First-principles data

At the rVV10 level, C₅H₅ClIAs in No. 11 shows an average volume per atom of 16 Å³ per atom. According to r2SCAN, CaAgO₂ in No. 123 has an average volume per atom of 13 Å³ per atom. According to HSE12s, EuMg₅ in No. 12 has an average volume per atom of 27 Å³ per atom. Measurements on EuMg5 (P63/mmc) find a volume of 28.07 Å³/atom (diffraction). At the MACE-MPA-0 (machine-learned potential) level, Sc2Ti2Ni7Pd5 in I-42m (-1.5% biaxial strain in the (001) plane) shows an average volume per atom of 14 Å³ per atom. According to r2SCAN, Bi₃RuTi₂O₉ in No. 164 has an average volume per atom of 12 Å³ per atom. According to SevenNet-0 (machine-learned potential), Fe₅GaZn₂ in No. 123 has an average volume per atom of 13 Å³ per atom. According to PBEsol, Ti₃IrPt₂Si₃ in No. 156 has an average volume per atom of 17 Å³ per atom. At the PBEsol+D3(BJ) level, LiNaSO₄ in No. 82 shows an average volume per atom of 13 Å³ per atom. Measurements on LiNaSO4 (P31c) find a volume of 11.83 Å³/atom (296 K, diffraction). At the WC level, ordered TiCuGe₀.₅Si₀.₅Sb in No. 115 shows an average volume per atom of 17 Å³ per atom. According to HSE06, Ga4Si2TeSe in I-4 (at 2 GPa) has an average volume per atom of 24 Å³ per atom. According to PET-MAD-S 1.6 (machine-learned potential), Cu₂HgGeSe₂Te₂ in No. 5 has an average volume per atom of 26 Å³ per atom. According to PBEsol, Hf₃Cu in No. 221 has an average volume per atom of 19 Å³ per atom. According to PET-OMat-S (machine-learned potential), La₂Pd₄Pt₂Si in No. 12 has an average volume per atom of 19 Å³ per atom. At the LDA level, ordered GeS₀.₄Se₀.₂Te₀.₄ in No. 107 shows an average volume per atom of 23 Å³ per atom. At the AM05 level, HgMg2ZnTe4 in Pmm2 shows an average volume per atom of 33 Å³ per atom. According to PBEsol, Ac₂O₃ in No. 164 (-2% biaxial strain in the (0001) plane) has an average volume per atom of 18 Å³ per atom. When unstrained Ac2O3 (P-3m1) is measured, the volume is 18.16 Å³/atom (diffraction).